First-principles data

With HSE06@PBE, we obtain for the (010) surface of InAl3As4 (space group Cm) (4.1 Å film) a VBM depth below vacuum of 5.90 eV. With PBE, we obtain for tetragonal ordered NiCuAl0.5In1.5 (space group I4mm, tetragonal) a formation enthalpy of -0.07 eV atom⁻¹. Calculations on P substituting for Te (PTe) in hexagonal MoSeTe (space group P63mc, hexagonal) (on 1 of 8 sublattice sites) with HSE06 yield a calculated largest energy gap near the Fermi level of 0.619 eV and a calculated energy of the lowest unoccupied state relative to the highest occupied state of 0.000 eV. With PBE+D3(BJ), we obtain for the hexagonal BaCu(10-10) surface (space group P63/mmc, hexagonal) (7.7-Å-thick slab) a density of states within about 0.2 eV of the Fermi energy of 0.777 states/eV per atom. With PBEsol, we obtain for a sheet of TiGaCl6 (space group R3) (2 layers) a largest on-site spin moment of 0.620 Bohr magnetons. With PET-OMAD-S (machine-learned potential), we obtain for YAuGe (space group P63mc) an atomic volume of 20.2 Å³ per atom. In experiments on it, the volume is 20.52 Å³/atom (diffraction). Calculations on Pb substituting for Al (PbAl) in perovskite Ti3AlC (25% Pb-doped) with r2SCAN yield a unit-cell parameter a of 4.194 angstrom, a mean dopant-site bond length (CN = 12) of 3.004 angstrom and a volume change per atom of 1.662 %. Calculations on a two-dimensional crystal of monoclinic ordered GaSe0.25S0.75 (space group Cm, monoclinic) (layer count 1) with PBE0@PBE yield a calculated lowest direct band-gap energy E_dir of 4.058 eV. With PBE, we obtain for B substituting for C (site 6 of 6) in GeSi5C6 (space group P3m1) (1 in 24) a calculated largest energy gap near the Fermi level of 1.301 eV and a calculated energy of the lowest unoccupied state relative to the highest occupied state of 0.000 eV. With PBE, we obtain for a sheet of ScGaS3 (space group P3m1) (3 layers) a calculated E_gap of 0.00 eV. With r2SCAN, we obtain for neutral B at an interstitial site (B_i) in rock-salt HfN (space group Fm-3m, cubic) (54-atom supercell) a density of states within about 0.4 eV of the Fermi energy of 0.250 states/eV per atom. With PBE, we obtain for rhombohedral ordered LaAl0.5Ga0.5O3 (space group R-3, rhombohedral) a maximum zone-centre vibrational frequency of the computational cell of 698.5 cm⁻¹, an enthalpy of mixing ΔH_mix from the R-3c end members LaAlO3 and LaGaO3 of 4.082 meV/atom, a polycrystalline shear modulus in the Voigt-Reuss-Hill approximation of 78.10 GPa and an aggregate Young's modulus Y (VRH) of 203.3 GPa. Calculations on V substituting for Zr (site 1 of 2) in HfNbZr2Ti2N6 (space group Pm) (1 in 4) with HSE06 yield a net μ_spin per cell of 1.454 Bohr magnetons and a largest on-site spin moment of 1.714 Bohr magnetons. With PBE, we obtain for YInSc4Ga2N8 (space group C222) a formation enthalpy of -1.04 eV atom⁻¹. With HSE06, we obtain for the (11-20) surface of BAlP2 (space group R3m) (5.3 Å film) a calculated E_gap of 1.07 eV. Calculations on Ba substituting for K (BaK) (14-fold site) in rhombohedral K3Au3Sb2 (space group R-3m, rhombohedral) (on 1 of 12 sublattice sites) with MACE-MPA-0 (machine-learned potential) yield a ΔE_sub of -0.79 eV. Calculations on a neutral Ga interstitial in Ga4PAs3 (space group Pmm2) (32-atom cell, from the pure elements) with PBE+D3(BJ) (remark: doubtful: it includes the strain energy of another functional's geometry) yield a formation enthalpy of 3.02 eV. With PBE, we obtain for the orthorhombic Ca3GaAl2Sb(100) surface (space group Imm2, orthorhombic) (10.8-Å-thick slab) an average nearest-neighbor distance ⟨d_NN⟩ of 2.854 angstrom, a slab thickness d between the centres of the outermost atoms of 9.365 angstrom and a min. internuclear distance of 2.518 angstrom. With PBEsol, we obtain for Cs4NaLiGa2Cl12 (space group R3m) an atomic volume of 26.8 Å³ per atom. With PBE, we obtain for the (0001) surface of AuAg3 (space group P63/mmc) (9.6 Å film) a workfunction of 4.56 eV. Calculations on a (100) slab of TaAl3 (thickness ≈ 8 Å) with LDA yield a density of states within about 0.2 eV of the Fermi energy of 0.535 states/eV per atom. Calculations on the rhombohedral Au2InSnBi2(11-20) surface (space group R3m, rhombohedral) (9.4-Å-thick slab) with PBE yield a density of states within about 0.2 eV of the Fermi energy of 0.501 states/eV per atom. Calculations on a sheet of γ-GaSe (space group R3m) (3 layers) with LDA yield a VBM depth below vacuum of 5.46 eV. Experiment gives GaSe (phase not stated) an ionisation energy of 5.4 eV. Calculations on the rhombohedral Pb3Si5(11-20) surface (space group R3m, rhombohedral) (6.4-Å-thick slab) with PBE yield a surface energy γ of 0.38 J/m^2.